C6H9ClN4O5 (P-1): calculated and measured properties

Volume
- calculated, r²SCAN+rVV10: 9.35 Å³/atom
- lab: 10.11 Å³/atom (223 K, diffraction)